First-principles data

Beryllium incorporated on the tin sublattice (Be_{Sn}) in columbite-type SnO2 (1 of 8 replaced) was studied in SevenNet-l3i5 (machine-learned potential), where its substitution energy E_sub equals 3.05 eV.
Rb3Na2AuSb2 (R-3m) was studied in PET-MAD-S 1.6 (machine-learned potential), where its second-order elastic constant C44 equals 6.84 GPa, its ν (Hill average) equals 0.287, its longitudinal sound speed in the polycrystalline material equals 2.650 km/s, its transverse acoustic velocity vT in polycrystalline form equals 1.448 km/s and its elastic Debye temperature θD equals 148.4 K.
Within HSE, KLiCrO4 (I-4) is found to have a conduction-band effective mass of 3.89 m₀.
Within PET-MAD-S 1.6 (machine-learned potential), Sc6Pd4CuAg (I4/mmm) is found to have a Hill shear modulus of 39.05 GPa, a VRH Young's modulus of 103.0 GPa, an ω_max(Γ) of the simulation cell of 233.0 1/cm, a Sc3Pd2Cu–Sc3Pd2Ag mixing energy (P4/mmm endmembers as reference) of 7.333 meV per atom, a ν (Hill average) of 0.318 and a longitudinal sound speed in the polycrystalline material of 4.702 km/s.
Within HISS+SOC, the (001) surface of CsAgTeS3 (P21/c) (12.2 Å film) is found to have a calculated minimum vertical band gap of 0.579 eV.
Within r²SCAN, Mn3Si (Pmmn) (remark: doubtful: it includes the strain energy of another functional's geometry) is found to have a formation enthalpy of -0.04 eV per atom. As measured, Mn3Si (cubic, Fm-3m) has a formation enthalpy of -110.5 kJ/mol (298 K).
Within r²SCAN, Mn substituting for Co in BaGd2CoO5 (Immm) (1 in 4) is found to have a density of electronic states g(E) within roughly 0.4 eV on either side of the Fermi level of 0.109 states/eV per atom, a degree of spin polarisation around EF of -63.44 %, a total spin moment per cell of 68 Bohr magnetons and a largest on-site spin moment of 6.915 Bohr magnetons.
Within HSE, AgCuIn2TeS3 (Cm) is found to have a calculated energy gap of 0.83 eV.
Within r2SCAN+D3(BJ)+SOC, the Sc2Pd2Ge(100) surface (C2/c) (8.5 Å thick) is found to have a density of electronic states g(E) within roughly 0.2 eV on either side of the Fermi level of 0.587 states/eV per atom.
Within HSE, a neutral Au interstitial in Sr2MgAu4Si3 (P-4m2) (40-atom cell, from the pure elements) (remark: doubtful: it includes the strain energy of another functional's geometry) is found to have an E_form of 1.74 eV.
the ordered Mg0.5Hg0.5O(001) surface (C2/c) (10.7 Å thick) was studied in LDA (remark: doubtful: it includes the strain energy of another functional's geometry), where its surface energy γ equals 0.52 J m⁻².
Within HSE, the Pd2Te(001) surface (I4/mmm) (8.2 Å thick) is found to have a density of electronic states g(E) within roughly 0.2 eV on either side of the Fermi level of 0.431 states/eV per atom.
LaAlGeO5 (C2/c) was studied in DD-r2SCANH, where its calculated largest gap near EF equals 6.877 eV and its calculated E_gap (HOMO-LUMO) equals 6.877 eV.
Within r2SCAN+D3(BJ), the NH4At(110) surface (P-43m) (15.4 Å thick) is found to have a surface energy γ of 0.21 J m⁻².
UFe4Al8 (C2/m) was studied in PBEsol+SOC, where its density of electronic states g(E) within roughly 0.4 eV on either side of the Fermi level equals 0.927 states/eV per atom, its largest on-site spin moment equals 1.306 Bohr magnetons and its maximum magnitude of the site-projected orbital moment equals 1.232 Bohr magnetons. In experiments on UFe4Al8 (I4/mmm), the ordered moment is 1.08 μB (for Fe, the antiferromagnetic component of a canted Fe moment, at 4.2 K, by neutron diffraction, on a single crystal).
Sr2Zr3O8 (C2/m) was studied in BEEF-vdW (remark: doubtful: it includes the strain energy of another functional's geometry), where its formation enthalpy equals -3.38 eV per atom.
Gd2Te3 (Pnma) was studied in PET-OMat-S (machine-learned potential), where its volume per atom equals 31.6 Å³/atom.
Within DD-RSH-CAM, Sn4MgZnO6 (Pm) is found to have a calculated energy gap of 2.18 eV.
Within r²SCAN, Mn substituting for Si in FeSi-type RuSi (P213) (1 in 16) is found to have a substitution energy E_sub of 1.43 eV.
Within GGA-PBEsol, the (100) surface of Ga3PAs2 (C2) (17.8 Å film) is found to have a calculated minimum vertical band gap of 0.798 eV.
Within SCAN+rVV10, a 2D form of CoSI (C2/m) (thickness of 2 layers) is found to have a calculated minimum vertical band gap of 0.934 eV.
GdO2 (C2/m) was studied in LDA+U+SOC, where its largest on-site spin moment equals 6.809 Bohr magnetons and its maximum magnitude of the site-projected orbital moment equals 0.014 Bohr magnetons.
Ca2Zn2CuAl (Cmcm) was studied in PET-MAD-S 1.6 (machine-learned potential), where its formation enthalpy equals -0.29 eV per atom.
Within optPBE-vdW, the ZrW2MoN2(110) surface (P4mm) (8.5 Å thick) is found to have a density of electronic states g(E) within roughly 0.2 eV on either side of the Fermi level of 0.689 states/eV per atom.